Computed values

## Ag2MgGeSeTe3 (Cm, No. 8)
B3PW91 results
volume: 31 Å³ per atom

## BSi2As (I-42d)
PET-OMAD-S (machine-learned potential) results
bulk modulus: 106 GPa

## rutile SnO2 (P4_2/mnm, No. 136)
rigid-ion Morse (force field) results
remark: without LO-TO splitting
highest zone-center phonon: 857 cm⁻¹
experiment: highest zone-centre phonon 776 cm⁻¹ (rutile, B2g Raman)

## TiRuCoP2 (I-4m2)
PET-OMat-S (machine-learned potential) results
volume: 13 Å³ per atom

## GaAlBSbP2 (C2, No. 5)
GW (G₀W₀@HSE06) results
calculated band gap: 1.0 eV

## V2Fe (Cmcm, No. 63)
MACE-MPA-0 (machine-learned potential) results
lowest optical phonon at the zone centre (negative if imaginary): 130.9 cm⁻¹

## V5Pd (Cmmm, No. 65), at a pressure of 3 GPa
PBEsol results
lowest optical phonon at the zone centre (negative if imaginary): 144.0 cm⁻¹

## Ca2Ir (Fm-3m)
SCAN results
remark: doubtful: it includes the strain energy of another functional's geometry
formation energy: -0.2 eV per atom

## 4H-Au (P63/mmc), started as P63/mmc
HISS+SOC results
calculated band gap: 0.0 eV
experiment: Au (Fm-3m): band gap 0 eV (a metal, no gap)

## Ga3SnCN3 (Pm, No. 6)
PBEsol results
hole mass (harmonic mean over directions): 0.340 m_e
shear modulus (Hill average): 96.59 GPa
Young's modulus (Hill average): 242.9 GPa
Poisson's ratio (Hill average): 0.257
Vickers hardness (empirical estimate): 14.59 GPa

## Ta2NbV2 (Amm2, No. 38)
PBEsol results
mean distance from Nb to its 8 nearest neighbours: 2.747 Å

## Mg3BN3 (P4/mmm, No. 123), uniaxial strain ∥ [110]: -2.4%
MS1 results
energy relative to the unstrained cell: 3.093 meV/atom
uniaxial stress, positive in tension: -3.789 GPa

## ordered In0.8Ga0.2N (C2/m, No. 12)
PET-OMat-S (machine-learned potential) results
volume: 12 Å³ per atom

## ordered Sc2Hf0.5Zr0.5Co3 (I4/mmm, No. 139)
SevenNet-0 (machine-learned potential) results
lowest optical phonon at the zone centre (negative if imaginary): -26.40 cm⁻¹

## HfPtS4 (P-3m1, No. 164), (0001) in-plane biaxial strain of +2%, no out-of-plane cell relaxation
rVV10 results
remark: without LO-TO splitting
highest zone-center phonon: 311 cm⁻¹

## Zr2Ti2PbP (I4mm, No. 107)
MACE-MPA-0 (machine-learned potential) results
shear modulus (Hill average): 55.78 GPa
Young's modulus (Hill average): 147.2 GPa
elastic constant C11: 167.1 GPa
elastic constant C12: 116.3 GPa
elastic constant C13: 116.4 GPa
elastic constant C33: 198.8 GPa

## ZrRhAg2 (I4/mmm, No. 139)
HSE06 results
remark: without LO-TO splitting
highest zone-center phonon: 204 cm⁻¹

## Al2Se3 (R-3m, No. 166)
PET-OMat-S+D3(BJ) (machine-learned potential) results
volume: 21 Å³ per atom
experiment: Al2Se3 (Cc): volume 24.63 Å³/atom (diffraction)

## ScRh3B2 (P6/mmm, No. 191)
PBEsol results
elastic constant C33: 335.3 GPa
elastic constant C44: 117.7 GPa
Poisson's ratio (Hill average): 0.295
longitudinal speed of sound in a polycrystal: 6.836 km/s
transverse speed of sound in a polycrystal: 3.689 km/s
elastic Debye temperature: 530.0 K

## CsNa2InCl6 (R3)
PBEsol results
remark: without LO-TO splitting
highest zone-center phonon: 264 cm⁻¹

## Na2Ca2SbBi (P4mm, No. 99)
AK13 results
electron effective mass: 0.90 electron masses

## ordered CuIn0.5Ga0.5S2 (I-4, No. 82)
PET-OMAD-S (machine-learned potential) results
lowest optical phonon at the zone centre (negative if imaginary): 67.63 cm⁻¹

## NaCd2GaSe4 (I-42m, No. 121)
r²SCAN results
static dielectric constant: 9

## B2 MgY
LDA results
bulk modulus: 46 GPa
experiment: bulk modulus 42 GPa (Voigt average from measured stiffnesses)

## LaAuSb2 (P4/nmm, No. 129)
PBEsol results
volume: 25 Å³ per atom
experiment: volume 25.66 Å³/atom (diffraction)

## CaYAu2Ga4 (Amm2, No. 38)
r²SCAN results
electron-phonon coupling constant λ: 0.261
electrons' mean free path at 300 K: 11.97 nm

## ScAlRh2 (Fm-3m, No. 225)
HSE06 results
volume: 15 Å³ per atom

## ScZrAg4Ga2 (P-6m2), on the lattice of ScZrPd4Ga2
HSE06 results
calculated band gap: 0.0 eV

## Li12BiSb3 (Pm-3m, No. 221)
HSE06 results
calculated band gap: 0.9 eV

## ScAu4 (I4/m, No. 87), uniaxial strain ∥ [110]: +0.8%
PBEsol results
volume: 17 Å³ per atom

## AuSn (P-6m2)
HSE12s results
calculated band gap: 0.0 eV
experiment: AuSn (B8_1, P63/mmc): band gap 0 eV (a metal, no gap)

## InAl2N3 (I-4m2, No. 119), uniaxial strain ∥ [110]: +1.5%
PET-MAD-S 1.6 (machine-learned potential) results
volume: 12 Å³ per atom